[r²SCAN+rVV10] Br₇Cr₃Se (space group P3m1, no. 156): calculated smallest direct gap = 1.73 eV
[hybrid DFT (HSE06)] Ba₂Si (space group Pnma, no. 62): calculated smallest direct gap = 0.28 eV
[hybrid DFT (HSE06)] Ir₂Sn₃Te₃ (space group R3̄, no. 148): calculated smallest direct gap = 0.59 eV
[r²SCAN+U] FeKO₂ (space group I4̄2d, no. 122): calculated smallest direct gap = 3.54 eV
[DFT (r2SCAN)] CuLa₂RbS₄ (space group Cmcm, no. 63): calculated smallest direct gap = 1.37 eV
[r²SCAN+rVV10] TiPN3 (space group C2/c): calculated smallest direct gap = 1.23 eV
[HSEsol] RbAu (space group Fm-3m): calculated smallest direct gap = 2.59 eV, ρ = 5.58 g/cm^3, energy relative to the most stable decomposition products = 126 meV atom⁻¹ [experiment: RbAu (CsCl type, Pm-3m): density = 6.78 g/cm³]
[hybrid DFT (HSE06)] AuF₃Pb (space group I4/mmm, no. 139): calculated smallest direct gap = 2.49 eV, ρ = 8.54 g/cm^3, energy relative to the most stable decomposition products = 53 meV atom⁻¹
[PBE0] Cl₄CsRb₃ (space group Im3̄m, no. 229): calculated smallest direct gap = 6.90 eV, ρ = 3.38 g/cm^3
[hybrid DFT (HSE06)] Li₃NbS₄ (space group I4̄2m, no. 121): calculated smallest direct gap = 3.63 eV, ρ = 2.31 g/cm^3, energy relative to the most stable decomposition products = 29 meV atom⁻¹ [experiment: Li3NbS4 (rock salt): density = 2.92 g/cm³ (powder, mechanochemically prepared, may contain amorphous phase, gas pycnometry)]
[hybrid DFT (HSE06)] IrOsSiY (space group F4̄3m, no. 216): calculated smallest direct gap = 0.69 eV
[hybrid DFT (HSE06)] Rb3LiBe2F8 (space group P-3m1): calculated smallest direct gap = 9.50 eV
[DFT (r2SCAN)] NaFe2VN4 (space group Pmn21): calculated smallest direct gap = 1.04 eV
[hybrid DFT (HSE06)] BrF₂Tl (space group C2/m, no. 12): calculated smallest direct gap = 2.55 eV
[DFT-PBE] BBe₂CuS₄ (space group Pmn2₁, no. 31): calculated smallest direct gap = 2.62 eV
[r²SCANh] LuTaO4 (space group Pnc2): calculated smallest direct gap = 5.18 eV, ρ = 9.39 g/cm^3, energy relative to the most stable decomposition products = 41 meV atom⁻¹ [experiment: LuTaO4 (phase not stated): density = 9.75 g/cm³]
[HSEsol] BaGe₂S₅ (space group P31m, no. 157): calculated smallest direct gap = 2.60 eV, ρ = 3.85 g/cm^3 [experiment: BaGe2S5 (cubic, Fd-3m): density = 3.55 g/cm³ (calculated from X-ray cell)]
[r²SCANh] O₆Sr₂TaY (space group R3̄, no. 148): calculated smallest direct gap = 5.35 eV, ρ = 6.38 g/cm^3, energy relative to the most stable decomposition products = 10 meV atom⁻¹ [experiment: O6Sr2TaY (P21/c): optical gap = 4.7 eV (at room temperature, from the onset of optical absorption)]
[hybrid DFT (HSE06)] Au₂RaSnTe₄ (space group I222, no. 23): calculated smallest direct gap = 0.57 eV
[r²SCAN+D4] Cl₂H₂N₂O₆ (space group P2₁/c, no. 14): calculated smallest direct gap = 2.37 eV
[hybrid DFT (HSE06)] Si (space group P4₁2₁2, no. 92): calculated smallest direct gap = 2.25 eV [experiment: Si (phase not stated): smallest direct gap = 3.4 eV (4.2 K, at the Γ point)]
[r²SCANh] chalcopyrite CdSnP2 (space group I-42d): calculated smallest direct gap = 1.28 eV, ρ = 4.80 g/cm^3, energy relative to the most stable decomposition products = -27 meV atom⁻¹ [experiment: band gap = 1.17 eV (chalcopyrite), density = 4.853 g/cm³ (chalcopyrite, X-ray)]
[DFT-PBE] inverse perovskite AuK₃O: calculated smallest direct gap = 0.62 eV
[DFT (r2SCAN)] tetragonal MgO₄Ti₂: calculated smallest direct gap = 0.34 eV